PET-OMAD-S (machine-learned potential) run on CaMgPd2Al2 in P-3m1 finished: VRH shear modulus G = 33.36 GPa, aggregate Young's modulus Y (VRH) = 86.03 GPa, elastic constant C11 = 151.1 GPa, elastic constant C12 = 60.83 GPa, elastic constant C13 = 41.94 GPa, elastic constant C33 = 72.13 GPa
r²SCAN run on Ga4C2SSe in I-4 (remark: doubtful: two programs disagree under PBEsol) finished: average nearest-neighbor distance = 2.106 Å, lattice parameter a = 5.154 Å, unit-cell parameter c = 9.889 Å, average of the 2 shortest interatomic distances from the Ga site = 1.986 Å
HSE run on AuBiOTe in Cmme finished: lowest zone-center optical phonon frequency (negative if imaginary) = -29.81 cm⁻¹
GGA-PBEsol run on Ca2PCl in R-3m finished: incompressibility = 39 GPa
GAM run on YAlO3 in P3m1, (0001) biaxial strain, ε = -1% finished: mean atomic volume = 13.1 Å³ per atom; vs measured: unstrained YAlO3 (P63/mmc): volume = 12.34 Å³/atom (diffraction)
HSE run on LaAu2Pt3 in Cmmm finished: calculated energy gap = 0.00 eV
PET-OMAD-S (machine-learned potential) run on AlSiP in Cm finished: mean atomic volume = 20.4 Å³ per atom
HSEsol run on Ru2Co2Ni in P2/m (remark: doubtful: the cell isn't fully relaxed) finished: mean density of states in a window of roughly ±0.4 eV centred on E_F = 0.471 states/eV per atom, spin polarisation in the vicinity of the Fermi level = -4.91 %, largest local magnetic moment (spin contribution) = 2.222 Bohr magnetons, alloy formation enthalpy from the R-3m parent compounds Ru2Co3 and Ru2Ni3 = -13.93 meV/atom
r²SCAN run on TiIr7 in Fm-3m, +1% biaxial strain in the (001) plane finished: mean atomic volume = 14.4 Å³ per atom
HSE run on MoNiAl2 in P4mm (remark: doubtful: it includes the strain energy of another functional's geometry) finished: enthalpy of formation = -0.13 eV atom⁻¹
GGA-PBEsol run on CdZn7Se2Te6 in Pmm2, +1.6% biaxial strain in the (010) plane, other dimensions held finished: lowest zone-center optical phonon frequency (negative if imaginary) = 32.90 cm⁻¹
DFT-LDA run on Rb2Na2SeTe in P4mm finished: electron band mass = 0.21 mₑ
DFT-LDA run on CdI2-type TiTe2, [1-100]–[0001] shear strain: +3% finished: mean density of states in a window of roughly ±0.2 eV centred on E_F = 0.513 states/eV per atom, average v_F = 3.940 10⁵ m/s
r²SCAN run on Mn2ZnGaGe2 in Cmcm finished: calculated energy gap = 0.00 eV
r²SCAN run on RbMgCl3 in Pm-3m, (110) biaxial strain, ε = +1% finished: mean atomic volume = 25.4 Å³ per atom; vs measured: unstrained RbMgCl3 (P63/mmc): volume = 25.54 Å³/atom (diffraction)
r²SCAN run on Co4SbAs3S4 in P1 (remark: doubtful) finished: directionally averaged hole effective mass (harmonic mean) = 0.540 mₑ